Simulation summary

formula  space group  case  functional  volume [Å³/atom]  measured
GeSb2Se4  I-4m2  -  r2SCAN  26.1  -
c-Hf3N4  -  ε_[111] = -2.4%, uniaxial  HSE06  10.6  unstrained Hf3N4 (I-43d): volume 10.75 Å³/atom (diffraction)
HfZrPtS3Se3  Cm  -  r2SCAN+D3(BJ)  22.5  -
Hf2TiW3C2  P3m1  +0.75% isotropic strain within the (0001) plane  PET-OMat-S (machine-learned potential)  15.2  -
SnHg3S4  P-43m  -  HSE06  27.8  -
C3HClTe3  P21/c  -  r2SCAN+D3(BJ)  23.0  -
PdNi5  C2/m  -  PBEsol  11.2  -
TiNb4Pt3  Cmmm  -  r2SCAN  16.5  -
FeCoB2  Amm2  -  SevenNet-0 (machine-learned potential)  7.9  -
CuZn2AlTe4  Ama2  -  PBEsol  27.4  -
In3AlNAs3  P3m1  +1.2% biaxial strain in the (0001) plane  r2SCAN+SOC  24.0  -
Ir2AgCuAl2  P4mm  -  PBEsol  13.9  -
Hf4CN  I-4m2  -  PBEsol  15.7  -
ScBiO3  P-3m1  -  r2SCAN  13.3  ScBiO3 (C2): volume 13.73 Å³/atom (diffraction)
Ta6Mo  I4/mmm  at p = 1.5 GPa  r2SCAN  17.6  -
In5AgCu  I4mm  -  MACE-MPA-0 (machine-learned potential)  22.9  -
Ta2In2C  R-3m  -  PET-OMAD-S (machine-learned potential)  17.1  -
HfZrTaO6  I4mm  -  r2SCAN  10.6  -
ZrTiGe2O8  I-4  +1.2% isotropic strain within the (001) plane  HSE06  10.0  -
TiOsFeAl  F-43m  +2.4% isotropic strain within the (001) plane  r2SCAN  13.7  -
VS2H  R3m  ε_[1-100] = +2%, uniaxial  rVV10  13.7  -
ThZrTiO6  Cm  -0.8% uniaxial strain along [100]  r2SCAN  13.8  -
Cs2SiS3  C2/m  ε_[100] = +2%, uniaxial  r2SCAN  34.1  -
AuAg2Te2  C2/m  +1.2% isotropic strain within the (010) plane  PET-MAD-S 1.6 (machine-learned potential)  25.2  -